DFT results

Task: estimate the r²SCAN result for Fe3Ta4 (P6/mmm).
Answer: maximum local magnetic moment 2.09 μB, saturation magnetization 0.54 T, magnitude of the spin polarisation P at the Fermi energy 23 % and energy gain of the FM state over the most stable alternative spin configuration 11 meV per magnetic atom

Q: What does r²SCAN give for the (010) surface of ScTi4N5 (Immm) (remark: on (010), with the saddle 0.45 eV below the gas)?
A: The r2SCAN activation energy for H2O dissociation from the gas phase is 0.00 eV.

Task: estimate the r2SCAN+D4 result for orthorhombic bismuth sulphide.
Answer: G 17 GPa and E-modulus 45 GPa
As measured, it has a Young's modulus of 41.5 GPa.

Q: What does r²SCAN give for SnCo2Mg2Ge (P4/nmm)?
A: The magnetic moment per atom is 0.0 μB per atom.

Task: estimate the r2SCAN+U, at the ground state's structure result for LiBaMgGaSiN4 (I-4).
Answer: estimated energy of the trivalent cerium 5d state below the bottom of the conduction band 0.86 eV

Q: What does r²SCAN give for Ta4Zr3Sc2Y2C8 (C2/m)?
A: The G is 99 GPa and the E-modulus is 239 GPa.

Q: What does r2SCANh give for SnGa7Mg16Ag8PS31 (Cm)?
A: The V/N is 22 Å³ per atom.

Task: estimate the HSE06, as a correction to r2SCAN+rVV10 result for a CuLiK2Te2(100) slab (P-4m2) (atoms: as cut) (remark: from the mean of two faces 0.7 eV apart).
Answer: IP (HSE06) 4.25 eV and HSE06 electron affinity 1.89 eV

Q: What does an optimally tuned hybrid (PBE-based) give for kesterite ZnAg2GeS4?
A: The tuned amount of Fock exchange in the short range is 27.3 % and the spread of the Wannier function used for tuning is 2.17 Å².

Task: estimate the r²SCAN result for Ti30PaC31 (R-3).
Answer: V/N 10 Å³ per atom

Q: What does r²SCAN give for Ta5Na2N8 (P2/m)?
A: The G is 121 GPa and the E-modulus is 298 GPa.

Task: estimate the an optimally tuned hybrid (PBE-based, with a spin-orbit correction) result for GaLaTe2 (P2_1/m).
Answer: calculated optimally tuned hybrid-functional separation between the lowest direct gap and the fundamental gap 0.05 eV